First-principles data

r2SCAN gives Ti5C4O in #166 an energy of formation of -1.42 eV/atom.

PET-OMAD-S (machine-learned potential) predicts that Pt3Cu4 in #160 (at 3 GPa) has a volume of 13.0 Å³/atom.

PBEsol predicts that Al8C2S7O in #8 (-0.75% biaxial strain in the (010) plane) has a volume of 18.1 Å³/atom.

SG4 predicts that Pb4SnSe5 in #166 (at 1.5 GPa) has a calculated band gap of 0.00 eV.

HSE06 predicts that MgCdHg2Se4 in #156 (P3m1 order with 10% unlike pairs) has a volume of 28.6 Å³/atom.

PET-OMat-S+D3(BJ) (machine-learned potential) predicts that In4Se3S in #156 has an energy of formation of -0.51 eV/atom.

r2SCAN gives KLiZnO2 in #12 (+1.2% uniaxial strain along [001]) a calculated band gap of 2.87 eV.

HSE06 predicts that Sn3O4 in P21/c (+0.75% uniaxial strain along [001]) has a calculated band gap of 2.45 eV. In the lab, Sn3O4 (P21/c) shows a band gap of 2.61 eV (nanostructure, diffuse reflectance).

HSE06 gives ZrIn6 in Fm-3m (remark: without LO-TO splitting) a top optical phonon of 181 cm-1.

r2SCAN gives LaTaP2 in #166 a bulk modulus of 124 GPa.

PBEsol predicts that BaCuBi in #194 has a shear modulus (Hill average) of 27.08 GPa, a Young's modulus (Hill average) of 67.42 GPa, an elastic constant C11 of 92.44 GPa, an elastic constant C12 of 31.45 GPa, an elastic constant C13 of 26.34 GPa and an elastic constant C33 of 56.15 GPa.

PBEsol predicts that Co3CuMg2 in P3m1 (at 4.5 GPa) has a lattice constant a of 2.620 Å, a lattice constant c of 12.44 Å, a density of 6.491 g/cm³, a mean distance to the nearest neighbour of 2.488 Å and a mean distance from the Mg site to its 12 nearest neighbours of 2.630 Å.